{"compound": "triclinic C18H20Cu2I2N2O4S2", "space_group": "No. 2", "method": "r²SCAN+rVV10", "bulk over shear modulus": 2.08, "longitudinal sound speed [km/s]": 3.53, "transverse sound speed [km/s]": 1.91, "mean sound speed [km/s]": 2.13, "Debye temperature [K]": 288, "minimum lattice thermal conductivity [W/(m K)]": 0.84}
{"compound": "AcCl3", "space_group": "P63/m", "method": "r²SCAN+rVV10", "elastic constant (C11) [GPa]": 42.8, "elastic constant (C12) [GPa]": 19.9, "elastic constant (C13) [GPa]": 26.8, "elastic constant (C33) [GPa]": 72.2, "elastic constant (C44) [GPa]": 25.3}
{"compound": "rhombohedral Tl2FeRhO6", "space_group": "No. 146", "method": "r²SCAN+U", "nearest neighbours (Fe–O) [Å]": 2.00, "nearest neighbours (Rh–O) [Å]": 2.03, "nearest neighbours (Tl–O) [Å]": 2.18}
{"compound": "orthorhombic Fe3Co2Ni3", "space_group": "No. 71", "method": "DFT-r2SCAN", "magnetic moment [μB per atom]": 1.79}
{"compound": "orthorhombic Cs2BaPb4", "space_group": "No. 63", "method": "DFT-r2SCAN", "formation energy [eV per atom]": -0.46}
{"compound": "Ba4ZnSn", "space_group": "C2/c", "method": "DFT-r2SCAN", "nearest neighbours (Ba–Zn) [Å]": 3.49, "nearest neighbours (Ba–Sn) [Å]": 3.63}
{"compound": "tetragonal NaZnPO4", "space_group": "No. 82", "method": "DFT-r2SCAN", "volume [Å³ per atom]": 13.7, "expt.": "NaZnPO4 (P21/c): volume = 12.75 Å³/atom (diffraction)"}
{"compound": "orthorhombic ScHf3Co4", "space_group": "No. 47", "method": "DFT-r2SCAN", "formation energy [eV per atom]": -0.41}